At the LDA level, MgIrSn2 (Cmcm) (-1.5% uniaxial strain along [001]) shows a computed band gap of 0.00 eV. At the LDA level, MgSc2GeN4 (I-42m) (uniaxially strained by -1.5% along [100]) shows a computed band gap of 2.67 eV. According to PBEsol, La2CuP2O (C2/m) (-0.5% biaxial strain parallel to (001)) has a computed band gap of 0.00 eV. According to HSE06+D3(BJ), ordered SnS1.5Se0.5 (P-1) (-2.4% biaxial strain parallel to (001)) has a computed band gap of 1.35 eV. At the HSE06 level, Cs3K2AuBi2 (R-3m) (sheared by +3.6% between the [0001] and [11-20] axes) shows a computed band gap of 0.97 eV. At the HSE12s level, VNi2Te6 (C2/m) shows a computed band gap of 0.00 eV. According to HSE06, LuTaO4 (Cmc2_1) has a computed band gap of 5.06 eV. At the r2SCAN+rVV10 level, ordered Sn0.5Ge0.5S0.5Se0.5 (Pm) (sheared by +0.75% between the [100] and [001] axes) shows a computed band gap of 0.52 eV. Experiment gives SrRuO3 (phase not stated) at ambient pressure a band gap of 0 eV (metallic, no gap). At the PBEsol+DMFT level, tetragonal SrRuO3 (I4/mcm) (pressure: 3 GPa) shows a computed band gap of 0.00 eV. In experiments on unstrained RuAl2 (Fddd), the band gap is 0.3 eV (polycrystal, 95% dense, Arrhenius fit of resistivity above 500 K). According to sX-LDA, RuAl2 (Fddd) (uniaxial [010] strain of +3.6%, laterally clamped) has a computed band gap of 0.19 eV. According to r2SCAN+D3(BJ), C6FI2N3O6 (C2) (+1% uniaxial strain along [001]) has a computed band gap of 2.18 eV. According to HSE06, RbHg2ScTe4 (I222) (sheared by +1.5% between the [010] and [100] axes) has a computed band gap of 2.06 eV. At the HSE06 level, Cu2Au3Sb (Cmmm) shows a computed band gap of 0.00 eV. According to PBEsol+DMFT, BaMn2Ge2 (I4/mmm) (-2% biaxial strain in the (001) plane) has a computed band gap of 0.00 eV. According to PBEsol+DMFT, Mn7Ru (I4/mmm) has a computed band gap of 0.00 eV. At the HSE06 level, IrPtNiSi3 (Pmm2) shows a computed band gap of 0.00 eV. According to r2SCAN, MgSnO2 (Pmmn) has a computed band gap of 2.03 eV. At the PBEsol level, ordered Cd2PdGa0.5Al0.5 (P-6m2) (+2.4% biaxial strain in (0001), no Poisson relaxation) shows a computed band gap of 0.00 eV. According to r2SCAN, Hf4Al3 (P6/mmm) (+3% biaxial strain in the (0001) plane) has a computed band gap of 0.00 eV. As measured, ZnTe (zinc blende, F-43m) at ambient pressure has a band gap of 2.25 eV. According to HSE06, ZnTe (Pnma) (pressure: 0.5 GPa) has a computed band gap of 2.03 eV. Experiment gives unstrained Hf3Ge2 (P4/mbm) a band gap of 0 eV (metallic, no gap). At the r2SCAN level, Hf3Ge2 (P4/mbm) (-3.6% biaxial strain in (001), no Poisson relaxation) shows a computed band gap of 0.00 eV. In the lab, unstrained ZnTiO3 (R-3) shows a band gap of 3.1 eV. According to TM, ecandrewsite (ZnTiO3) (+2% biaxial strain parallel to (0001)) has a computed band gap of 3.23 eV. According to r2SCANh, B5AlN4P2 (R3) has a computed band gap of 3.33 eV. At the HSE06 level, Ba2Sc2S5 (Ima2) shows a computed band gap of 2.49 eV.